DFT results

PBEsol predicts that O6 Pb2 Sn1 Ti1 [No. 160] has an average electron effective mass of 0.85 m_e.
TPSS gives As2 Na2 O1 Sc2 [No. 139] (uniaxially strained by +3.6% along [001]) a calculated bandgap energy of 0.00 eV.
PBEsol predicts that Hf1 N4 Ti2 V1 [No. 8] (keeping the HfZr<sub>2</sub>VN<sub>4</sub> lattice) has an average nearest-neighbor distance of 2.198 angstrom and a ⟨d⟩ from the Ti site to its 6 NNs of 2.211 angstrom.
rSCAN predicts that Ga2In2As3Sb [P3m1] has a density of states within about 0.2 eV of the Fermi energy of 0.022 states/eV per atom.
PET-OMAD-S (machine-learned potential) gives Nb1 Ta2 V4 W2 [No. 12] a compression modulus of 191 GPa.
HSE06+D3 gives HgGaBr4 [P-1] (+3% biaxial strain in the (001) plane) a calculated direct band gap of 3.539 eV, an E(ε) − E(0) of 1.652 meV per atom and an average in-plane normal stress (+ tensile, − compressive) of 0.328 GPa.
PET-OMAD-S (machine-learned potential) predicts that Mg3 Rh4 Ti1 [No. 123] (uniaxially strained by +3.6% along [001]) has an atomic volume of 14.6 Å³ per atom.
vdW-DF-cx predicts that alpha′-Ag<sub>3</sub>In (uniaxially strained by -1.2% along [110]) has a density of states within about 0.2 eV of the Fermi energy of 0.296 states/eV per atom, an average Fermi velocity of 12.24 10⁵ m/s, an E(ε) − E(0) of 0.558 meV per atom and a longitudinal stress in uniaxial tension (+) or compression (−) of -0.890 GPa.
LDA gives Cr1 Ga1 Mn2 O6 [No. 146] a calculated bandgap energy of 0.00 eV.
r2SCAN+rVV10 gives Mn2CrSe4 [P-42m] (on the lattice of Cu2CrSe4) a density of states within about 0.2 eV of the Fermi energy of 0.327 states/eV per atom, a spin polarisation of the electronic states near the Fermi level of 72.16 % and a highest spin moment of any atom of 3.980 μB.
HSE06 gives Ni2 U1 [No. 63] an atomic volume of 14.9 Å³ per atom. When Ni2 U1 (P63/mmc) is measured, the volume is 14.69 Å³/atom (diffraction).
LDA predicts that MgGa2Se2S2 [C2] has a formation enthalpy of -0.93 eV/atom.
r2SCAN predicts that Au1 Ba4 Pd2 [No. 166] (keeping the Ca<sub>4</sub>Pd<sub>2</sub>Au lattice) has a calculated bandgap energy of 0.00 eV.
TM gives cubic BaZrO<sub>3</sub> [No. 221] (-1% equibiaxial strain in (110)) an atomic volume of 14.7 Å³ per atom. In the lab, unstrained BaZrO3 (Pm-3m) shows a volume of 14.73 Å³/atom (diffraction).
LDA predicts that Mo1 W1 [No. 227] has an atomic volume of 15.3 Å³ per atom.
PET-OMAD-S (machine-learned potential) predicts that PtCuSn6 [R-3] has an isotropic shear modulus μ (Hill approximation) of 16.41 GPa, a Young's modulus E in the Hill approximation of 45.52 GPa, a second-order elastic constant C<sub>11</sub> of 93.84 GPa, a second-order elastic constant C<sub>12</sub> of 65.38 GPa, a second-order elastic constant C<sub>13</sub> of 54.39 GPa and a second-order elastic constant C<sub>33</sub> of 75.70 GPa.
HSE06 gives Al1 Bi1 Se1 [No. 62] (keeping the AlBiTe lattice) an energy at which optical absorption first reaches 10 per micrometre of 2.141 eV, a reflectivity at 589 nm of 32.24 %, a refractive index at 589 nm of 3.572, a refractive index at 193 nm of 1.333 and an optical constant k at λ = 193 nm of 1.900.
HISS gives La2Mg6SiGe [Amm2] an atomic volume of 24.3 Å³ per atom.
r2SCAN predicts that C1 Ge2 Si2 [No. 44] has an atomic volume of 17.0 Å³ per atom.
PBEsol gives MgSn2As2 [Cmc21] a maximum distance from As to its first-shell neighbors of 3.089 angstrom.
r2SCAN gives Bi1 In1 O8 V2 [No. 82] an atomic volume of 11.9 Å³ per atom.
r2SCAN gives Ca2 Ga1 Pt2 Sn3 [No. 8] (at 0.5 GPa) an atomic volume of 21.7 Å³ per atom.
B3LYP gives Cu3 S3 Ta1 Te1 [No. 160] a calculated direct band gap of 3.530 eV.
r2SCAN-L predicts that Fe1 Ni1 Pt6 [No. 123] has a magnetic moment per atom of 0.66 μB per atom.
r2SCAN predicts that Ir2SnPb7 [Cm] (+1.5% biaxial strain in the (001) plane, other dimensions held) (remark: doubtful) has an E(ε) − E(0) of 5.638 meV per atom.
PBEsol gives As2 Sc3 Te1 [No. 194] an atomic volume of 21.3 Å³ per atom.
EAM (force field) gives Fe2Co2Pt5Au3 [Cm] an atomic volume of 14.0 Å³ per atom.
LDA gives 2H-TaS<sub>2</sub> (+1% equibiaxial strain in (0001)) a density of states within about 0.2 eV of the Fermi energy of 0.801 states/eV per atom, an E(ε) − E(0) of 2.995 meV per atom and an average in-plane normal stress (+ tensile, − compressive) of 2.733 GPa.
RS-DDH predicts that 2H-WSe<sub>2</sub> ([11-20]–[1-100] shear strain: +2.25%) has a calculated bandgap energy of 1.39 eV. As measured, unstrained WSe2 (2H, P63/mmc) has a band gap of 1.3 eV (time-resolved ARPES).
r2SCAN predicts that Cd8 Mg2 S6 Se3 Te1 [No. 6] has an atomic volume of 26.9 Å³ per atom.
PET-OMAD-S (machine-learned potential) predicts that Al1 Bi4 In4 P1 [No. 44] (remark: without LO-TO splitting) has a highest Γ-point phonon frequency of 306 cm^-1.
r2SCAN predicts that B4 In2 P1 Sb5 [No. 8] has a density of states within about 0.4 eV of the Fermi energy of 0.138 states/eV per atom.